When Sc2ON (space group Pmmn) is calculated with DFT (r2SCAN), the net spin moment is 0.0 μB per atom. When Y3Rh2B14 (space group P2/m) is calculated with DFT (r2SCAN), the density is 5.42 g/cm^3, the energy relative to competing phases is 61 meV atom⁻¹, the atomisation energy per atom is 6.34 eV/atom and the electronic density of states at the Fermi level N(E_F) is 0.17 per eV per atom. We ran r2SCAN+rVV10 on LiSiC (space group P-3m1) and found that its atomic volume is 12 Å³/atom. We ran r2SCAN+rVV10 on NaAs4O6Br (space group C2/m) and found that its lowest optical phonon frequency ω_opt(Γ) is 29 cm⁻¹, its frequency of the highest optical mode at the Γ point (LO–TO splitting included) is 807 cm⁻¹ and its smallest principal static dielectric constant is 9.58. When NaSbBr2F4 (space group P42/m) is calculated with DFT (r2SCAN), the high-frequency dielectric constant is 2.44, the lowest optic-mode frequency ω_opt,min is 17 cm⁻¹, the frequency of the highest optical mode at the Γ point (LO–TO splitting included) is 608 cm⁻¹ and the vibrational frequency of sodium moving in phase with its own copies is 163 cm⁻¹. When Ba2ScSbO6 (space group Fm-3m) is calculated with DFT (r2SCAN), the high-frequency dielectric constant is 4.20, the lowest optical phonon frequency ω_opt(Γ) is 120 cm⁻¹, the frequency of the highest optical mode at the Γ point (LO–TO splitting included) is 748 cm⁻¹ and the mean polar phonon frequency is 196 cm⁻¹. We ran r2SCAN+rVV10 on NaLiPo (space group P4/nmm) and found that its density is 5.00 g/cm^3 and its atomisation energy per atom is 2.73 eV/atom. We ran r2SCAN+rVV10 on Li2SnBi (space group P4/mmm) and found that its atomic volume is 22 Å³/atom. We ran r2SCAN+rVV10 on SrPtSb (space group I41md) and found that its density is 8.47 g/cm^3, its energy relative to competing phases is -68 meV atom⁻¹, its atomisation energy per atom is 4.69 eV/atom and its electronic density of states at the Fermi level N(E_F) is 0.35 per eV per atom. We ran DFT (r2SCAN) on LaTi2O5F (space group Pnma) and found that its formation enthalpy is -3.6 eV/atom. When ZnTe2O5 (space group Pbcn) is calculated with DFT (r2SCAN), the net spin moment is 0.0 μB per atom. When Ga3IrSeS2 (space group Cm) is calculated with r2SCAN+rVV10, the net spin moment is 0.0 μB per atom. When K3Ca2SbO6 (space group C2/m) is calculated with DFT (r2SCAN), the density is 3.80 g/cm^3, the energy relative to competing phases is -31 meV atom⁻¹ and the atomisation energy per atom is 4.46 eV/atom. We ran DFT (r2SCAN) on CsRbSeO3 (space group P-3m1) and found that its bulk modulus B is 26 GPa. We ran hybrid DFT (HSE06) on LiCuZrS3 (space group Cm) and found that its computed smallest direct band-gap energy E_g,dir is 2.31 eV. When Cr2AlC MAX phase (space group P6_3/mmc) (double counting: fixed, kelvin: 600) is calculated with PBEsol+DMFT at 600 K with a fixed double counting, the share of the density of states projected onto magnetic ions at the poorer gap edge in dynamical mean-field theory (0 if there is no gap or a wide band sets it) is 0.0 %. We ran r2SCAN+rVV10 on RbLiCl2 (space group Cmcm) and found that its computed smallest direct band-gap energy E_g,dir is 5.86 eV. When IrTeI (space group P2_1/m) is calculated with r2SCAN+rVV10, the net spin moment is 0.0 μB per atom. We ran DFT (r2SCAN) on TiPN3 (space group Amm2) and found that its largest squared coupling factor of the longitudinal thickness mode is 3.5 %, its highest longitudinal piezoelectric charge constant is 13.0 pC/N, its piezoelectric coefficient e_33 along the direction of its maximum is 1.91 C/m², its maximum effective transverse piezoelectric coefficient e31,f is 2.48 C/m², its maximum longitudinal piezoelectric voltage coefficient is 54.5 mV m/N and its maximum piezoelectric energy-harvesting FOM (e31,f)²/(ε_0ε_r) is 19.8 GPa. When Ca2IrAl (space group R3m) is calculated with PBEsol with the coupling to phonons, the electronic specific heat coefficient γ is 9.25 mJ/(mol K²). When Tm3ScTe6 (space group C2/m) is calculated with PBE0 (remark: 4f levels left out), the computed VBM–CBM gap is 1.4 eV. When KZnP (space group P-6m2) is calculated with r2SCAN+rVV10, the atomic volume is 24 Å³/atom. Measurements on KZnP (P63/mmc) find a volume of 24.48 Å³/atom (diffraction). We ran DFT (r2SCAN) on Ba2PdH6 (space group Fmmm) and found that its computed smallest direct band-gap energy E_g,dir is 2.34 eV. When CsGeTaS5 (space group P1) is calculated with r2SCAN+rVV10 (remark: without LO-TO splitting), the highest optical phonon frequency at Γ is 446 cm⁻¹. We ran the Wannier-Mott model (on r2SCAN's masses and permittivity) on Cu2BrCl (space group P-4m2) and found that its exciton binding energy E_b (Wannier–Mott model) is 0.104 eV and its exciton Bohr radius (Wannier-Mott model) is 14.3 Å. We ran r2SCAN+rVV10 on CaP2Br2 (space group P2_1) and found that its net spin moment is 0.0 μB per atom. We ran DFT (r2SCAN) on Pb2MgReO6 (space group Fm-3m) and found that its density is 9.54 g/cm^3, its energy relative to competing phases is 18 meV atom⁻¹, its atomisation energy per atom is 5.00 eV/atom and its electronic density of states at the Fermi level N(E_F) is 0.32 per eV per atom. When ScS (space group P63/mmc) is calculated with DFT (r2SCAN), the density is 3.55 g/cm^3, the atomisation energy per atom is 5.55 eV/atom and the electronic density of states at the Fermi level N(E_F) is 0.536 per eV per atom. As measured, ScS (Fm-3m) has a density of 3.59 g/cm³ (pycnometry). We ran DFT (r2SCAN) on Li2BaGeO4 (space group P3121) and found that its electronic dielectric permittivity ε_el (r2SCAN meta-GGA) is 3.14. We ran r2SCAN, of the electrons alone, at long wavelengths on Cu2SiSe3 (space group Cc) and found that its birefringence δ is 0.213 and its RI is 3.200. We ran anisotropic Eliashberg theory in PBEsol on TiCu4Au (space group F-43m) and found that its T_c (aniso. Eliashberg) is 3.7 K. When TlBiO2 (space group R-3m) is calculated with DFT (r2SCAN), the atomic volume is 18 Å³/atom.